Computed values

## AuAgLi2 (space group Fm-3m)
DFT-PBEsol results
elastic constant C44: 42.02 GPa
Poisson's ratio (Hill average): 0.380

## InGaN2 (space group R3m), +1% uniaxial strain along [0001]
DFT-PBEsol results
remark: doubtful: the gap is so narrow that the bands may be crossed or inverted
calculated smallest direct gap: 0.136 eV
observed: In0.5Ga0.5N (alloy, wurtzite, P63mc): band gap = 1.75 eV (film, 295 K, optical absorption)